Task: estimate the PET-OMat-S (machine-learned potential) result for NiPdSn2 (space group P21/m).
Answer: ΔHf -0.29 eV atom⁻¹

Q: What does PBEsol give for USb2 (space group P4/nmm) (+1.5% uniaxial strain along [100])?
A: The cell volume per atom is 25.7 Å³ per atom.
As measured, unstrained USb2 (P4/nmm) has a volume of 26.59 Å³/atom (diffraction).

Task: estimate the r2SCAN result for In3Ga2N5 (space group C2/m) (remark: doubtful).
Answer: directional harmonic mean hole mass ⟨1/mh*⟩⁻¹ 0.636 m_0

Task: estimate the PBE0 result for TlGaSSe (space group P63mc).
Answer: theoretical band gap 1.43 eV

Q: What does r2SCAN give for Pd9NiAg2 (space group P4/mmm) (-1% biaxial strain in the (001) plane) (remark: doubtful)?
A: The cell volume per atom is 14.9 Å³ per atom.

Q: What does HSE12 give for FeCo4Ni8 (space group C2/m) (at 4 GPa)?
A: The net magnetization is 1.32 Bohr magnetons per atom.

Task: estimate the GAM result for Mo2CdC (space group R3m).
Answer: ΔHf 0.26 eV atom⁻¹

Task: estimate the SevenNet-0 (machine-learned potential) result for Fe7Pt (space group I4/mmm).
Answer: C44 74.13 GPa, Poisson's ratio νH in the Hill approximation 0.415, longitudinal sound speed in the polycrystalline material 5.099 km/s, vt (polycrystal) 1.942 km/s and θD from elastic constants 282.9 K